CsNa2SbO4 (I-42m) by DFT-PBEsol → calculated smallest direct gap 2.520 eV
Mg4ZnS3Se2 (Cm) by BLYP → volume 25.3 Å³ per atom
silver tungsten sulfide (I-42m) by r²SCAN+rVV10 → highest zone-centre vibration of the computed cell 452.1 cm⁻¹
Zr2MoAu (P4/mmm) by DFT-r2SCAN → density of states within about 0.2 eV of the Fermi level 0.751 states/eV per atom, mean Fermi velocity 4.120 10⁵ m/s
ZrTiCu (P4/nmm) by DFT-PBEsol (remark: without LO-TO splitting) → highest zone-center phonon frequency 294 cm⁻¹
AuNiS2 (R-3m) by DFT-HSE06 → density of states within about 0.2 eV of the Fermi level 0.589 states/eV per atom, mean Fermi velocity 4.042 10⁵ m/s
In2GeTe (I-42d), under biaxial strain of +1.6% in the (001) plane by DFT-r2SCAN → lattice constant a 6.497 Å, lattice constant c 12.60 Å, density 5.370 g/cm³, mean distance to the nearest neighbour 2.712 Å, shortest distance from In to its first shell of neighbours 2.628 Å, longest distance from In to its first shell of neighbours 2.961 Å
Na2CuAsTe4 (I-42m) by MACE-MPA-0 (machine-learned potential) → lowest optical phonon at the zone centre (negative if imaginary) 40.30 cm⁻¹
Y3ZrCo6Al2 (R3m) by r²SCAN+rVV10 → volume 15.2 Å³ per atom
CdTlCl (P4/nmm) by HSE12 → density of states within about 0.4 eV of the Fermi level 0.108 states/eV per atom
1T-tin diselenide, ε_[0001] = +1%, uniaxial by HSE06+D3(BJ) → calculated band gap 1.32 eV [measured: unstrained SnSe2 (1T layered hexagonal (trigonal), P-3m1): band gap = 1.0 eV (optical absorption)]
Ga4AlP3As2 (R3m), under biaxial strain of -3% in the (10-10) plane by DFT-HSE06 → calculated smallest direct gap 1.854 eV
Ga5AlN2As4 (P3m1) by MVS → calculated band gap 0.00 eV
Ti2NiGa (P4/mmm) by MACE-MPA-0 (machine-learned potential) → elastic constant C44 78.71 GPa, Poisson's ratio (Hill average) 0.333, longitudinal speed of sound in a polycrystal 5.520 km/s, transverse speed of sound in a polycrystal 2.762 km/s, elastic Debye temperature 378.5 K
KSbS2 (P-3m1) by DFT (LDA) → lowest optical phonon at the zone centre (negative if imaginary) 59.22 cm⁻¹
Li2BaO2 (P-3m1) by DFT-PBEsol (remark: doubtful) → hole mass (harmonic mean over directions) 1.575 m_e
Sn7Si (R3m) by optB88-vdW → density of states within about 0.2 eV of the Fermi level 0.083 states/eV per atom
CuHg2InS4 (Cm) by DFT-r2SCAN → bulk modulus 61 GPa
Pb3CdTe4 (P4/mmm) by PET-MAD-S 1.6 (machine-learned potential) → shear modulus (Hill average) 20.86 GPa, Young's modulus (Hill average) 53.28 GPa, elastic constant C11 65.59 GPa, elastic constant C12 40.32 GPa, elastic constant C13 12.37 GPa, elastic constant C33 97.52 GPa
BaTiP2S8 (P-3), under biaxial strain of +4.5% in the (0001) plane by DFT-r2SCAN (remark: doubtful) → static dielectric constant 32.5
vanadium ditelluride (P-3m1), lattice fixed to that of SnTe2 by r²SCAN+SOC → density of states within about 0.2 eV of the Fermi level 0.718 states/eV per atom, largest spin moment on one atom 2.078 μB, largest orbital moment on one atom, in size 0.028 μB
PdPt7Si4 (I-42m) by WC → volume 15.4 Å³ per atom
Ba4As2ClBr (P2/m) by DFT-HSE06 → calculated band gap 1.84 eV
NiAuBi2 (P-3m1) by DFT-r2SCAN (remark: doubtful: differences from other cells or methods may come from unequal k-meshes, smearings or other settings) → lowest optical phonon at the zone centre (negative if imaginary) 72.80 cm⁻¹
A15 V3Pt (Pm-3n), +1.5% uniaxial strain along [110] by DFT-PBEsol → lowest optical phonon at the zone centre (negative if imaginary) 87.31 cm⁻¹
InAl3P2Sb2 (Cm), +1.5% shear strain between [010] and [001] by SevenNet-0 (machine-learned potential) (remark: without LO-TO splitting) → highest zone-center phonon frequency 366 cm⁻¹
Pb2AlNbO6 (Fm-3m) by DD-PBE0 → calculated band gap 3.85 eV
cubic SrTiO3 (Pm-3m) by LDA+U → mean electronic relative permittivity 5.687, long-wavelength refractive index (mean over directions) 2.385, birefringence (extraordinary less ordinary index) 0.000 [measured: electronic permittivity = 5.2 (perovskite), refractive index = 2.41 (visible light); SrTiO3 (phase not stated): size of the birefringence = 0.0024 (single crystal, fully 18O-substituted, approximate low-temperature maximum, under 1.40 kV/cm along [110], rotating analyzer)]
Cd6TiO8 (Fm-3m) by DFT-PBEsol → shear modulus (Hill average) 43.84 GPa, Young's modulus (Hill average) 118.4 GPa, elastic constant C11 190.3 GPa, elastic constant C12 103.4 GPa, elastic constant C44 44.08 GPa
YSc2InN4 (R3m) by DFT-PBEsol → mean electron effective mass 0.40 electron masses
PbGe2SSeTe (I4mm) by revTPSS → calculated smallest direct gap 0.619 eV
Au2Al (Cmmm) by DFT-HSE06 → formation energy -0.27 eV per atom [measured: Au2Al (γ): formation enthalpy = -104.7 kJ/mol]